r2SCAN gives LaNdAl₆ (P6̄m2) (remark: 4f levels left out) a calculated band gap of 0.00 eV. r2SCAN+rVV10 gives the (0001) facet of CsPd₂Pb₃ (P6̄m2) (another cut of the same face) a surface formation energy of 0.67 J/m2. PBE predicts that Rh₄B (Pm3̄m) has a magnetization M of 0.19 μB/atom. Our DFT code (PBE) gives the Pd₃Au/Ru(0001) surface a mean d-band energy of -2.32 eV, a lowest exchange energy E_ex with the second layer of 1.39 eV, an OH adsorption energy minus the scaling prediction of -0.03 eV and an overpotential for the oxygen reduction reaction of 0.770 V. r2SCAN predicts that CaIF (P4/nmm) has a mass density of 4.13 g/cm3, a decomposition energy (negative if stable) of -1 meV per atom and an E_coh of 4.46 eV atom⁻¹. VASP (PBEsol with hybrid band edges) gives MoTe2, doped with 10^19.5 cm⁻³ Nb, grown at 650 °C with anion share 0.3 a log10 p (cm^-3) of 18.91, a thermal ionisation energy of the acceptor of 0.110 eV and a supersaturation Δμ of -0.471 eV. r2SCAN predicts that PbBiO(PO4) (P-1) has a clamped-ion permittivity ε_∞ computed with the r2SCAN functional of 4.06. r2SCAN gives boron nitride (BN) (P6̄m2) a clamped-ion permittivity ε_∞ computed with the r2SCAN functional of 3.85. Experimentally, BN (F-43m) has an electronic permittivity of 4.5. PBE predicts that the (001) facet of Th₃GeS₂ (I4/mmm) has a surface formation energy of 0.77 J/m2. r2SCAN gives MgNbN₂ (R3̄m) a magnetization M of 0.00 μB/atom. r2SCAN predicts that the (112̄) facet of AcThB₂C₂ (C2/m) has a workfunction of 2.39 eV. HSE06 gives NaLiIBr (P3m1) a mean atomic volume of 34.4 Å³/atom. r2SCAN predicts that BiPO4 (P21/m) has an E_form of -2.09 eV atom⁻¹. As measured, BiPO4 (monoclinic, P21/c) has a formation enthalpy of -1173 kJ/mol. G0W0 with spin-orbit coupling predicts that Cs₂BiCl₄F (P4/mmm) has a calculated band gap of 4.60 eV. PBEsol gives the HfN/HfO₂(2.4 nm)/SiO₂(0.5 nm) MOS structure whose oxygen plane contains 2 N an interface separation work (W_sep) of 6.06 J/m2. a learned potential (on structures that it relaxed and DFT didn't) predicts that ScMg₃ (Fm3̄m) (ion: H, by: interstitial, directions: 3) has an energy barrier for interstitial hydrogen migration in three dimensions from a machine-learned interatomic potential of 0.16 eV. PBEsol predicts that cation-initiated Ga₃InAs₃Sb on germanium strained by +1% has a strain magnitude in the barrier of 2.50 %. LDA gives Y₃Cu₄Si₄ (Immm) (compare: mixture) a V_LDA of 15.86 Å³/atom and an E_form calculated within the LDA of -0.713 eV atom⁻¹. r2SCAN+rVV10 gives Pa₃In (I4/mmm) an E_form of -0.03 eV atom⁻¹. PBE gives Al₃Sc containing 1.5% tantalum in place of scandium an anti-phase boundary (APB) energy on the cross-slip plane of 314 mJ/m², a solute-induced lattice strain Δa/a of -0.210 % and a site exchange energy E_ex of 2.62 eV. r2SCAN+rVV10 predicts that Ca₃PN (Pnma) has a mass density of 2.66 g/cm3, a decomposition energy (negative if stable) of -114 meV per atom and an E_coh of 4.28 eV atom⁻¹. r2SCAN+rVV10 gives CsCl-type thallium(I) bromide (Pm3̄m) an E_form of -0.95 eV atom⁻¹. Measurements on TlBr (Pm-3m) find a formation enthalpy of -173 kJ/mol (CsCl type). r2SCAN+rVV10 predicts that MgZnTe2 (I-42d) has an E_form of -0.77 eV atom⁻¹. r2SCAN gives SmNi₂B₂ (C2/c) a mean atomic volume of 12.4 Å³/atom. r2SCAN+rVV10 predicts that zirconium nitride fluoride (ZrNF) (P2₁/m) has a decomposition energy (negative if stable) of 23 meV per atom. r2SCAN gives NaAuSn (Pnma) a calculated band gap of 0.00 eV. r2SCAN predicts that the (101̄0) facet of CaBeSi (P6₃/mmc) has a workfunction of 3.51 eV. PBE predicts that AlB2-type BaGa₂ has a mean atomic volume of 29.5 Å³/atom. Our DFT code (r2SCAN) predicts that germanium–silicon with 5% silicon content, grown at 850 °C and doped with gallium to 10^19.9 atoms/cm³ has a log10 p (cm^-3) of 19.90. PBE gives CrIr₃ (Pm3̄m) a highest magnetic moment on any atom of 1.72 μ_B, a magnetization of 0.25 T, an absolute DOS spin polarization at E_F of 46 % and a ferromagnetic stabilization energy relative to the lowest competing magnetic order of 84 meV per magnetic atom. r2SCAN predicts that EuCuSeF (P4/nmm) has a mass density of 7.35 g/cm3, a decomposition energy (negative if stable) of 38 meV per atom and an E_coh of 4.57 eV atom⁻¹. VASP (PBEsol with hybrid band edges) gives 4H-SiC, doped with 10^18.35 cm⁻³ Al, grown at 1700 °C with anion share 1 a log10 p (cm^-3) of 16.13, a thermal ionisation energy of the acceptor of 0.354 eV, a log₁₀ of the charge carried by compensating defects in e per cm³ of 13.91 and a supersaturation Δμ of -0.906 eV.